DFT results

We ran GGA-PBEsol on the fcc In(001) surface (12.0 Å thick film) and found that its work function φ is 4.0 eV. In experiments on In (I4/mmm), the work function is 4.12 eV.
We ran DFT-LDA on an atomically thin sheet of ZrNCl (space group R-3m, No. 166) (2-layer) and found that its ionization potential is 6.7 eV.
We ran GGA-PBEsol on the neutral Si vacancy (next to 4 Ir, 2 Si and 3 Ti) in TiIrSi2 (titanium iridium silicide) (space group Pmc21, No. 26) (32-site supercell) and found that its mean density of states in a window of roughly ±0.4 eV centred on EF is 0.597 states/eV per atom.
When a substitutional Ga impurity at the Ni site (site 3 of 3) in Fe3Co4Ni5 intermetallic (space group Pmmm, No. 47) (x_Ga = 10%) is calculated with GGA-PBE, the cell parameter a is 3.507 Å, the cell length b is 3.615 Å, the c is 10.62 Å, the doped-site bond distance d_avg, averaged over the 12 nearest neighbours is 2.539 Å and the ΔV_atom/V_atom is 0.960 %.
We ran r2SCAN+rVV10 on a neutral O interstitial defect in Na2ThF6 (sodium thorium fluoride) (space group P-62m, No. 189) (27-site supercell) and found that its calculated largest spacing between adjacent energy levels near the Fermi level is 4.280 eV and its calculated electronic gap between occupied and empty levels is 4.280 eV.
We ran HSE06@PBE on the CuPt-ordered GaP0.5As0.5(11-20) surface (4.0 Å thick film) and found that its CBM depth below vacuum is 3.4 eV.
We ran GGA-PBEsol on quartz (SiO2) (space group P3221, No. 154) and found that its average volume per atom is 13 Å^3/atom. Measurements on it find a volume of 12.56 Å³/atom (diffraction).
We ran PBE0 on a substitutional Ge impurity at the Sb site in CsHgSb (cesium mercury antimonide) (space group P63/mmc, No. 194) (1 out of 8) (remark: doubtful) and found that its total spin magnetic moment of the cell is 1 Bohr magnetons.
When NiAgIn intermetallic (space group P3m1, No. 156) is calculated with MACE-MPA-0 (machine-learned potential), the average volume per atom is 17 Å^3/atom.
We ran GGA-PBEsol on a substitutional O impurity at the C site (site 3 of 3) in Ta2Mo3C5 (tantalum molybdenum carbide) (space group P-6m2, No. 187) (x_O = 20%) and found that its cell parameter a is 2.932 Å, its c is 14.33 Å, its doped-site bond distance d_avg, averaged over the 6 nearest neighbours is 2.245 Å and its ΔV_atom/V_atom is 0.457 %.
We ran GGA-PBE on the neutral N vacancy (site 1 of 3) in Zr6CN3 (space group R3, No. 146) (30-site supercell) and found that its average displacement of first-nearest-neighbor atoms away from the defect site is 0.062 Å and its largest displacement of a host atom is 0.067 Å.
We ran GGA-PBEsol on HfMn3Fe3SiGe5 (space group P2, No. 3) and found that its average volume per atom is 13 Å^3/atom.
We ran DFT-LDA on a substitutional Sn impurity at the Sb site in In3P2Sb (space group P3m1, No. 156) (1 out of 4) (remark: doubtful: the moment doesn't fit the electron count, so bands are partly filled on this k-mesh) and found that its calculated electronic gap between occupied and empty levels is 0.000 eV.
When AlB3P2As2 (space group R3m, No. 160) is calculated with PET-OMAD-S (machine-learned potential), the average volume per atom is 15 Å^3/atom.
When a substitutional Ti impurity at the Mo site in MoAg intermetallic (space group P21/m, No. 11) (1 out of 16) is calculated with GGA-PBEsol, the mean density of states in a window of roughly ±0.4 eV centred on EF is 0.585 states/eV per atom.
We ran PBE+D3(BJ)+SOC on the (0001) surface of Lu (space group P63/mmc) (16.4 Å film) and found that its mean density of states in a window of roughly ±0.2 eV centred on EF is 2.135 states/eV per atom.